Simulation summary

Crystal	Symmetry	Case	expt.	Theory	Theoretical band gap E$_{g}$ [eV]
IrRh2Al3	P4/mmm	(101) surface, 11.3 Å film	-	LDA	0.00
MnAu$_{5}$Al	#123	-	-	TASK	0.00
(10-11) Fe$_{3}$SnGe surface	#166	slab thickness = 12.7 Å	-	GGA-PBEsol	0.00
(10-10) BaPd$_{2}$Ga surface	#194	slab thickness = 3.8 Å	-	HSE06	0.00
Cd2HgTe3	Imm2	(010) surface, 13.8 Å film	-	HSE06	1.49
(110) full-Heusler VRu$_{2}$Ga surface	-	slab thickness = 4.2 Å	-	optB88-vdW	0.00
chalcopyrite ZnSnN2	I-42d	(110) surface, 10.0 Å film	-	HSE06	1.39
V10Mo	C2/m	(001) surface, 16.8 Å film	-	HSE06	0.00
(11-20) PdNi$_{5}$ surface	#187	slab thickness = 5.1 Å	-	HISS	0.00
(010) SnSi$_{3}$CGe$_{3}$ surface	#38	slab thickness = 20.6 Å	-	HSE06	0.00
MgYAu$_{4}$Zn$_{2}$	#166	-	-	HSE06	0.00
Ti$_{3}$Sb	#140	-	Ti3Sb (phase not stated): band gap = 0 eV (a metal, no gap)	HSE06	0.00
CuBiS2	Fdd2	-	CuBiS2 (Pnma): band gap = 1.65 eV (approximate value)	HSEsol	0.95
HfTi3Pd2	P4mm	(110) surface, 4.4 Å film	-	HSE06	0.00
Au$_{6}$Ag$_{2}$In	#12	-	-	HSE12s	0.00
Sc$_{2}$HfRu$_{3}$	#123	-	-	HSE06	0.00
(11-20) LaPd$_{2}$Ga surface	#166	slab thickness = 13.1 Å	-	SCAN+rVV10	0.00
Cu$_{4}$Zn$_{2}$SiGeSe$_{8}$	#38	-	-	HSE06	1.01
Sn5S6Se4	C2/m	sheet, 2 layers	bulk SnS1.2Se0.8 (alloy, P-3m1): band gap = 1.71 eV (300 K, piezoreflectance)	r2SCAN+D3(BJ)-ATM	1.32
Li2BaSrBi2	P-3m1	-	-	HSE12s	0.94
Ti4Ni2P3	Amm2	(010) surface, 21.4 Å film	-	r2SCAN+rVV10	0.00
YPt2Sn	-	(10-10) film, about 12 Å thick, with Pd for the outermost Pt	-	HSE06	0.00
FePd2Zn	-	(110) film, about 8 Å thick	-	GGA-PBEsol	0.00
SrV$_{2}$O$_{6}$	#12	-	-	MS2	2.39
Hf$_{4}$Te$_{3}$SeH$_{4}$I$_{4}$	#160	-	-	evGW0@r2SCAN	2.46
Co$_{2}$Ni$_{8}$Zn	#12	-	-	r²SCAN	0.00
(100) BaAuZn$_{2}$Si surface	#107	slab thickness = 4.4 Å	-	GGA-PBEsol	0.00
CsAcS2	R-3m	(11-20) surface, 6.6 Å film	-	r2SCAN+rVV10	2.12
(010) ScPtGa surface	#62	slab thickness = 8.7 Å	-	HSE06	0.00
KHgTlTe	#216	-	-	GW (G₀W₀@r2SCAN)	1.81
InGa$_{5}$Sb$_{3}$Bi$_{3}$	#25	-	-	HSE06	0.00
(110) Cu$_{2}$SiO$_{3}$ surface	#36	slab thickness = 4.7 Å	-	sX-LDA	3.04